Calculated properties

CdLa3O (#221), uniaxial strain ε = +1% along [110] by GGA-PBEsol => atomic volume 25.2 Å^3/atom
Pd2AlIn3 (#224) by PET-OMAD-S (machine-learned potential) => atomic volume 20.4 Å^3/atom
GaAl2BN4 (#82) by r²SCAN => atomic volume 9.4 Å^3/atom
InAlTeS2 (Cm) by HSE06+D3(BJ) => atomic volume 24.9 Å^3/atom
GaAlN2 (#160), uniaxial strain ε = -1% along [11-20] by GGA-PBEsol => atomic volume 10.9 Å^3/atom
MgHg3ZnTe5 (#160), uniaxial strain ε = +1.2% along [11-20] by MACE-MPA-0 (machine-learned potential) => atomic volume 35.3 Å^3/atom
LiYTe2 (#141) by r2SCAN+D3(BJ)-ATM => atomic volume 28.5 Å^3/atom
ferruccite (NaBF4) (Cmcm), at 1.5 GPa by r²SCAN => atomic volume 11.1 Å^3/atom; vs experiment: NaBF4 (Cmcm) at ambient pressure: volume 12.11 Å³/atom (diffraction)
LiAuSb2 (C2/m) by r²SCAN => atomic volume 22.2 Å^3/atom
Rb2TlInBr4 (P2/m) by GGA-PBEsol => atomic volume 37.5 Å^3/atom
TiPH (#216) by HSE06 => atomic volume 14.1 Å^3/atom
BaSrAu4O4 (I-4m2) by r²SCAN => atomic volume 18.4 Å^3/atom